vdW-DF3-opt1 gives ilmenite-type LiNbO3 (R-3) a volume of 11 Å³/atom. When it is measured, the volume is 11.26 Å³/atom (diffraction).
PET-OMat-S+D3(BJ) (machine-learned potential) gives Ga2SeS (Cm) a volume of 23 Å³/atom.